CoAu8 in I4/mmm by PBEsol (remark: not the ground state) → min. optical phonon freq. at Γ (imag. as negative) 57.48 cm⁻¹
Co2FeSi in Fm-3m, substitutional Nb impurity at the Fe site, 1/8 substitution by MVS (remark: doubtful) → spin polarization near the Fermi level 23.06 %
Mg4ScZn5 in P4/mmm by PET-OMat-S (machine-learned potential) → enthalpy of formation -0.1 eV per atom
CuC4NH3I in P-1 by r2SCAN+D3(BJ) → lattice parameter a 4.230 angstrom, b-axis lattice constant 7.500 angstrom, unit-cell parameter c 8.935 angstrom [observed: a = 4.311, b = 7.751, c = 9.098 Å (single crystal, 294 K, single-crystal X-ray diffraction, on the paper's own axes)]
Co4NiCu in P3m1, substitutional Fe impurity at the Co site (site 4 of 8), 12.5% Fe-doped by BLYP → mean density of states in a window of roughly ±0.4 eV centred on EF 1.003 states/eV per atom, spin polarization near the Fermi level -56.78 %, net μ_spin per cell 14.58 μ_B, maximum site-projected spin moment 2.237 μ_B
Pb7S5Se2 in C2/m, Bi substituting for Pb (site 1 of 4), 1 in 21 by HSE06 (remark: doubtful: it includes the strain energy of another functional's geometry) → energy of substitution 1.2 eV
In3Al2N3P2 in Cm by PET-MAD-S 1.6 (machine-learned potential) → min. optical phonon freq. at Γ (imag. as negative) 75.27 cm⁻¹
Sr6Zn5Al in Cmmm by PBEsol → enthalpy of formation -0.1 eV per atom
Ni3Pt in P6_3/mmc by PBEsol → bulk modulus B0 241 GPa
Ti2Ge in P6_3/mmc, (11-20) surface plane, 13.4 Å thin film by r2SCAN-L (remark: doubtful: it includes the strain energy of another functional's geometry) → surface energy per unit area 1.6 J/m2
Fe2Pt2PdNi3 in P4mm, neutral Ni-on-Fe antisite defect (next to 4 Ni, 4 Pd and 4 Pt), supercell of 32 atoms by PBEsol → mean density of states in a window of roughly ±0.4 eV centred on EF 0.989 states/eV per atom, spin polarization near the Fermi level -47.08 %, net μ_spin per cell 33.46 μ_B, maximum site-projected spin moment 3.138 μ_B
TiZnGa in P-6m2 by HSEsol → mean density of states in a window of roughly ±0.2 eV centred on EF 0.293 states/eV per atom, Fermi-surface average of vF 4.815 10⁵ m/s